Computed values

Calculations on N incorporated on the C sublattice in hexagonal AuHf4C2S (space group P-6m2) (site fraction 1/8) with HSE06 yield a density of states N(E) averaged over approximately E_F ± 0.4 eV of 0.364 states/eV per atom.

Calculations on a neutral Ge vacancy in Pd4Ga3Ge (space group R3) (32-atom cell) with HISS yield a density of states N(E) averaged over approximately E_F ± 0.4 eV of 0.235 states/eV per atom.

Calculations on a neutral O vacancy (next to 1 Bi and 3 Pb) in monoclinic BiPbO2F (space group P21/m) (supercell of 30 atoms) with M05-2X yield a computed energy separation between the highest filled and lowest empty states of 3.084 eV.

Calculations on the (100) surface of Ni5Ga2Sb (space group I4/mmm) (3.7 Å film) with PBEsol yield a specific surface energy of 1.55 J m⁻².

Calculations on Pb substituting for In (site 2 of 2) in TlInBr3 (space group R3) (1 in 6) with DD-r2SCANH yield a computed largest gap near E_F of 0.747 eV and a computed energy separation between the highest filled and lowest empty states of 0.000 eV.

With MACE-MPA-0 (machine-learned potential), we obtain for the (010) surface of monoclinic Al2Ga2InP5 (space group Cm) (3.9 Å thick film) a specific surface energy of 0.64 J m⁻².

With HSE06, we obtain for Fe incorporated on the Bi sublattice in tetragonal Bi2La7SbN2 (space group I4/mmm) (site fraction 1/4) a net magnetic moment of the simulation cell (spin only) of 3.01 Bohr magnetons and a maximum spin magnetic moment on a single atom of 3.327 Bohr magnetons.

With HSE06, we obtain for Nb incorporated on the Ge sublattice in chalcopyrite ZnGeAs2 (space group I-42d) (site fraction 1/10) a computed largest gap near E_F of 1.158 eV, a computed energy separation between the highest filled and lowest empty states of 1.158 eV, a net magnetic moment of the simulation cell (spin only) of 1 Bohr magnetons and a maximum spin magnetic moment on a single atom of 0.688 Bohr magnetons. In the lab, undoped ZnGeAs2 (I-42d) shows a band gap of 1.15 eV.

With r2SCAN, we obtain for the (001) surface of SrTeO4 (space group P2/c) (10.6 Å film) an EA of 3.75 eV.

With PBEsol, we obtain for orthorhombic Al2CuAgSe4 (space group Amm2) a cell volume per atom of 22.6 Å3/atom.

Calculations on a neutral Au-on-In antisite (next to 3 Ag, 5 Au and 2 In) in Au3Ag2In3 (space group C2/m) (24-atom cell) with PBEsol yield a density of states N(E) averaged over approximately E_F ± 0.4 eV of 0.306 states/eV per atom.

With rev-vdW-DF2, we obtain for the (100) surface of monoclinic In2Ag3Au4 (space group C2/m) (8.8 Å thick film) (remark: doubtful) a density of states N(E) averaged over approximately E_F ± 0.2 eV of 0.323 states/eV per atom.

With r2SCAN, we obtain for the (100) surface of monoclinic GaIn5Sb6 (space group C2) (13.7 Å thick film) an ionization energy of 4.71 eV.

With r2SCAN, we obtain for monoclinic Pb5SnO8 (space group P2/m) an E_f of -1.34 eV atom⁻¹.

With PBEsol, we obtain for a Ti substitutional in alpha-Sn (site fraction 1/32) a density of states N(E) averaged over approximately E_F ± 0.4 eV of 0.252 states/eV per atom.

With PET-MAD-S 1.6 (machine-learned potential), we obtain for Al4N3P (space group P3m1) a second-order elastic constant C44 of 78.35 GPa, a VRH Poisson's ratio of 0.277, an empirically estimated Vickers hardness of 12.09 GPa, a v_L (polycrystal) of 9.264 km/s, a polycrystalline transverse sound velocity of 5.142 km/s and a θ_D^el of 736.6 K.

With PBEsol, we obtain for the (001) surface of tetragonal PtCo2 (space group I41/amd) (11.0 Å thick film) a density of states N(E) averaged over approximately E_F ± 0.2 eV of 1.262 states/eV per atom and a maximum spin magnetic moment on a single atom of 1.986 Bohr magnetons.

With optB88-vdW, we obtain for the neutral Te self-interstitial in triclinic Pb3SeTe2 (space group P-1) (24-atom supercell, referenced to the pure elements) (remark: doubtful: it includes the strain energy of another functional's geometry) a defect formation energy of 2.68 eV.

With HSE06, we obtain for a neutral Ba vacancy in tetragonal BiSn4Au3Ba2 (space group P-4m2) (supercell of 30 atoms) a density of states N(E) averaged over approximately E_F ± 0.4 eV of 0.338 states/eV per atom.

With PBEsol, we obtain for the (001) surface of YAgSSe (space group P21) (13.0 Å film) a computed bandgap energy of 1.51 eV.

Calculations on cubic In4Ni4Ca3 (space group I-43m) with HSE06 yield a density of states N(E) averaged over approximately E_F ± 0.4 eV of 0.440 states/eV per atom.

With PBEsol, we obtain for the (110) surface of cubic SnNi2U (4.5 Å thick film) a magnetic moment per atom of 0.44 μB per atom.

Calculations on a 2D sheet of orthorhombic TaSe2 (space group Cmce) (2L) with HSE06+D3(BJ) yield a computed bandgap energy of 0.00 eV. Measurements on bulk TaSe2 (phase not stated) find a band gap of 0 eV (a metal, no gap).

With r2SCAN, we obtain for hexagonal Al3PdRh2Hf3 (space group P-62m) a cell volume per atom of 17.0 Å3/atom.